DFT results

NpIr2Si2 [No. 129], under uniaxial strain of +1.5% in the [001] direction by HSE (remark: not the ground state) => theoretical E_gap 0.00 eV
α-quartz silicon(IV) oxide [No. 154] by r²SCAN+D3(BJ)-ATM => mean atomic volume 12.4 Å³/atom; vs observed: volume = 12.58 Å³/atom (diffraction)
C20H18 [No. 5], P = 3 GPa by PBE0 => theoretical E_gap 4.34 eV
Fe2Co3PdNi2 [No. 65] by LDA => lowest zone-center optical phonon frequency (negative if imaginary) 139.5 cm⁻¹
CoNi3 [P-6m2], +1.5% biaxial strain in the (0001) plane, other dimensions held by PBEsol+DMFT => largest persistent d-electron local moment in the paramagnet 1.086 μB, maximum equal-time d-shell moment 1.714 μB, mass enhancement m*/m 2.470
MgAu2Ga [Fm-3m] by GGA-PBEsol => incompressibility 103 GPa
In3BN2As2 [No. 25] by OFR2 => electronic density of states near the Fermi level (within about 0.2 eV) 0.396 states/eV per atom
SnTe3 [No. 129], starting from the P4/nmm structure by LDA (VWN) => electronic density of states near the Fermi level (within about 0.2 eV) 0.457 states/eV per atom
LiMnC2O6 [No. 148] by GGA-PBEsol => mean atomic volume 9.1 Å³/atom
Mn2Fe2PtNi3 [No. 12] by WC => theoretical E_gap 0.00 eV
Ca2Hf7O16 [R-3] by SevenNet-0 (machine-learned potential) => heat of formation -3.53 eV per atom
W2RuPt2Si4 [No. 156] by GGA-PBEsol => heat of formation -0.18 eV per atom
Fe3Ge [No. 221], (001) plane strained biaxially by +3% by TM => electronic density of states near the Fermi level (within about 0.2 eV) 0.683 states/eV per atom, average electron speed at the Fermi level 2.794 10⁵ m/s, electron spin polarization in an energy window around EF -31.58 %, highest spin magnetic moment among all atomic sites 2.343 μB, energy difference ΔE with respect to the unstrained lattice 10.65 meV per atom, mean in-plane stress σ∥ (positive = tensile) 3.741 GPa; vs observed: unstrained Fe3Ge (Pm-3m): ordered moment = 2.2 μB (for Fe, by magnetisation measurements)
Ti2AlC MAX phase, under uniaxial strain of -3% in the [1-100] direction by GGA-PBEsol => mean atomic volume 13.4 Å³/atom
Pb6CdTe7 [No. 139] by GGA-PBEsol => mean atomic volume 32.5 Å³/atom
Mg2MnWO6 [No. 14], AFM, alternating (001) planes by HSE => magnetization M 0.00 μB/atom
Zr2GeSb3 [No. 115] by rSCAN => electronic density of states near the Fermi level (within about 0.2 eV) 0.329 states/eV per atom
Ga2B4N5P [P3m1], on the lattice of Al2B4N5P by LDA (remark: doubtful) => electronic density of states near the Fermi level (within about 0.4 eV) 0.199 states/eV per atom
BeHg3STe3 [No. 25] by LAK (remark: doubtful: so small a gap may close between the k-points) => optical absorption threshold at 10 per micron 1.754 eV, reflectivity R(λ = 589 nm) 37.75 %, refractive index n (λ = 589 nm) 3.762, absorption index k at 589 nm 1.223, refractive index n (λ = 193 nm) 1.849, absorption index k at 193 nm 2.128
MgPt4PdSb [P4/mmm], -1.5% biaxial strain in the (001) plane by GGA-PBEsol => electronic density of states near the Fermi level (within about 0.2 eV) 0.367 states/eV per atom, energy difference ΔE with respect to the unstrained lattice 6.200 meV per atom, mean in-plane stress σ∥ (positive = tensile) -3.816 GPa
BaSrMn4O8 [No. 162] by HSE => magnetization M 1.14 μB/atom
Zr2MnCu [P4/mmm], P4/mmm order with 33% unlike pairs by GGA-PBEsol => electronic density of states near the Fermi level (within about 0.4 eV) 0.901 states/eV per atom
Mn2Rh3Ge [No. 164], P = 6 GPa by MACE-MPA-0 (machine-learned potential) => incompressibility 238 GPa
Ag2HfBr5I [No. 107] by SCAN (remark: doubtful: it includes the strain energy of another functional's geometry) => heat of formation -0.99 eV per atom
RbNiO6I [No. 149], P = 6 GPa by TASK => theoretical E_gap 1.81 eV
Ru2Nb2C3 [No. 12] by BLYP => electronic density of states near the Fermi level (within about 0.2 eV) 0.382 states/eV per atom
MgK2SnS4 [No. 111], constrained to the MgAg2SnS4 lattice by LDA => harmonic average of the effective mass of holes over crystal directions 1.960 mₑ
W2Ir6SiGe3 [No. 107] by r²SCAN => heat of formation -0.13 eV per atom
NiTaF6 [Fm-3m] by MACE-MPA-0 (machine-learned potential) => lowest zone-center optical phonon frequency (negative if imaginary) -48.28 cm⁻¹
CdClI [No. 11], under uniaxial strain of +2.4% in the [001] direction by HSE12 => theoretical lowest direct bandgap 3.719 eV
Cu2Ag7 [No. 162], P = 6 GPa by r²SCAN+D4 => mean atomic volume 15.2 Å³/atom
V2Pt2S6TeSe [P1], spins alternating (001) planes by rVV10 => mean atomic volume 20.3 Å³/atom